DFT results

* Zn2InGaO5 (P63/mmc), +4.5% biaxial strain in the (0001) plane: GGA-PBE effective mass of electrons 0.17 m0; vs observed: unstrained Zn2InGaO5 (P63/mmc): electron mass = 0.2 m_e (Seebeck coefficient against carrier density)
* indium aluminum phosphide (InAl3P4) (R3m), biaxially strained by -0.75% in the (10-10) plane: WC effective mass of electrons 0.33 m0
* magnesium hafnium titanium oxide (Mg4HfTiO8) (P2221): r²SCAN (remark: doubtful) effective mass of electrons 5.25 m0
* Y2Sc2AlInN6 (P2/m): r²SCAN effective mass of electrons 0.41 m0
* GeWO5 (I4mm): GGA-PBE (remark: doubtful) effective mass of electrons 1.14 m0
* MgCdW2O8 (P2): GGA-PBE effective mass of electrons 2.56 m0
* sodium copper chloride (NaCuCl2) (P4/mmm): r²SCAN+D3(BJ) effective mass of electrons 0.32 m0
* LaLuO3 (P3m1): GGA-PBE (remark: doubtful) effective mass of electrons 1.22 m0
* scandium indium nitride (Sc4InN5) (I4/mmm), +1.5% biaxial strain parallel to (001), zero out-of-plane strain: GGA-PBEsol (remark: doubtful: the gap is so narrow that the bands may be inverted) effective mass of electrons 0.25 m0
* tungsten molybdenum selenide (WMoSe4), ultrathin sheet, in-plane strain: +2%, biaxial: GGA-PBE effective mass of electrons 0.40 m0
* Na2H2OSe (Pm), at p = 12 GPa: PBE+D3(BJ) (remark: doubtful) effective mass of electrons 0.29 m0
* indium oxide (In2O3) (P3121): GLLB-SC effective mass of electrons 0.18 m0; vs observed: In2O3 (Ia-3): electron mass = 0.3 m_e (density-of-states)
* zirconium hafnium oxide (ZrHf3O8) (Cmmm), applied [001]–[100] shear of +5.4%: LDA effective mass of electrons 0.79 m0
* 2H-PbI2: MS2 effective mass of electrons 0.35 m0
* sodium lanthanum hafnium oxide (NaLaHf2O6) (I-42m), +2% biaxial strain parallel to (110), zero out-of-plane strain: r²SCAN effective mass of electrons 1.45 m0
* tungsten molybdenum selenide (W3MoSe8) (Pmm2), biaxially strained by +0.75% in the (010) plane: PBE+D3(BJ) (remark: doubtful) effective mass of electrons 0.74 m0
* calcium lanthanum titanium oxide (CaLa2TiO6) (P21/c), +1.5% axial strain along [010] at fixed cross-section: LDA effective mass of electrons 1.54 m0
* GaAl2PAs2 (Cm), biaxially strained by -1.5% in the (001) plane: AM05 effective mass of electrons 0.33 m0
* barium lead hafnium oxide (BaPbHf2O6) (Pmm2), uniaxial strain ε = +0.8% along [001]: GGA-PBE effective mass of electrons 0.93 m0
* NiPS3 (C2/m), biaxially strained by -1% in the (001) plane: r²SCAN (remark: doubtful) effective mass of electrons 1.75 m0
* scandium indium nitride (ScInN2) (Cm): GGA-PBE effective mass of electrons 0.25 m0
* yttrium niobium oxide (YNbO4) (P-4m2): RPBE (remark: doubtful) effective mass of electrons 0.60 m0
* copper gallium iodide (CuGaI4) (I-4), biaxially strained by +2.25% in the (001) plane: GGA-PBE effective mass of electrons 0.81 m0
* lanthanum zirconium oxide (La4Zr3O12) (R-3), biaxially strained by -1% in the (0001) plane: SCAN effective mass of electrons 1.37 m0